We ran r²SCAN on rhombohedral Pb2GaNbO6 [R32] (spin-restricted) and found that its cell volume per atom is 12.6 Å³/atom.
We ran r2SCAN+rVV10 on bertrandite (Be4Si2O7(OH)2) and found that its cell volume per atom is 8.8 Å³/atom. When Be4Si2O7(OH)2 (Cmc21) is measured, the volume is 8.94 Å³/atom (diffraction).
We ran r2SCAN+rVV10 on MgInGaTe4 [I-4] and found that its cell volume per atom is 33.3 Å³/atom.
We ran optB86b-vdW on Ge4H4Se [Pm] and found that its cell volume per atom is 19.6 Å³/atom.
We ran r²SCAN on triclinic KNa2B3O6 [P-1] and found that its cell volume per atom is 12.3 Å³/atom.
When hexagonal Ba2Al2GeSi [P-6m2] is calculated with r²SCAN, the cell volume per atom is 28.1 Å³/atom.
When orthorhombic NaAuTe [Pmma] is calculated with r2SCAN+rVV10, the cell volume per atom is 28.1 Å³/atom. As measured, NaAuTe (P63/mmc) has a volume of 25.54 Å³/atom (diffraction).
When cubic MgIr [Pm-3m] is calculated with r²SCAN, the cell volume per atom is 14.7 Å³/atom.
When BaWO2F4 [Cm] is calculated with r²SCAN, the cell volume per atom is 14.9 Å³/atom.
When hexagonal ScBe2H [P-6m2] is calculated with r²SCAN, the cell volume per atom is 10.4 Å³/atom.
When cubic Na3SbSe3 [P2_13] is calculated with r2SCAN+rVV10, the cell volume per atom is 25.4 Å³/atom.
When Sr2NbO4 [P4/mmm] is calculated with r2SCAN+rVV10, the cell volume per atom is 14.6 Å³/atom.
When NiAs-type BaO [P6_3/mmc] is calculated with HSE06, the cell volume per atom is 21.0 Å³/atom.
We ran r2SCAN+rVV10 on tetragonal TlPN2 [I-42d] and found that its cell volume per atom is 12.9 Å³/atom.
When monoclinic Ga3AsS3 [Pc] is calculated with r²SCAN, the cell volume per atom is 22.6 Å³/atom.
We ran r2SCAN+rVV10 on orthorhombic NH4In2I3 [Cmm2] and found that its cell volume per atom is 22.6 Å³/atom.
When CdSnI4 [Pmma] is calculated with optB86b-vdW, the cell volume per atom is 39.1 Å³/atom.
We ran r2SCAN+rVV10 on orthorhombic MgSnN2 [Pna2_1] and found that its cell volume per atom is 13.8 Å³/atom.
We ran r²SCAN on Sr2H2(BH4)I [R3m] and found that its cell volume per atom is 17.8 Å³/atom.
We ran r2SCAN+rVV10 on tetragonal CuInBr4 [P-42c] and found that its cell volume per atom is 29.6 Å³/atom.
We ran HSE06 on orthorhombic MgZnO2 [Pmc2_1] and found that its cell volume per atom is 11.9 Å³/atom.
We ran r²SCAN on tetragonal YTcSi [P4/nmm] and found that its cell volume per atom is 19.2 Å³/atom.
We ran r²SCAN on hexagonal RaPt [P6_3/mmc] and found that its cell volume per atom is 32.5 Å³/atom.
When triclinic Pd2BrCl3 [P1] is calculated with r2SCAN+rVV10, the cell volume per atom is 22.6 Å³/atom.
When triclinic Rb6Ca5In4Cl20 [P1] is calculated with r2SCAN+rVV10, the cell volume per atom is 32.3 Å³/atom.
We ran r²SCAN on monoclinic AcTaO4 [P2_1/c] and found that its cell volume per atom is 14.3 Å³/atom.
We ran r2SCAN+rVV10 on Na2SiO3 [Cc] and found that its cell volume per atom is 12.2 Å³/atom. As measured, Na2SiO3 (Cmc21) has a volume of 12.58 Å³/atom (diffraction).
We ran r²SCAN on orthorhombic SrCO3 [Ama2] and found that its cell volume per atom is 14.0 Å³/atom. Experiment gives SrCO3 (Pnma) a volume of 12.76 Å³/atom (diffraction).
When trigonal Ni2CuAgSn4 [P-3m1] is calculated with r²SCAN, the cell volume per atom is 18.8 Å³/atom.
We ran GGA-PBEsol on cubic La3PbN [Pm-3m] and found that its cell volume per atom is 26.0 Å³/atom.
When monoclinic CaPd2I6 [C2/m] is calculated with r2SCAN+rVV10, the cell volume per atom is 35.5 Å³/atom.
We ran r2SCAN+rVV10 on hexagonal Cs2ZrI6 [P6_3mc] and found that its cell volume per atom is 43.1 Å³/atom.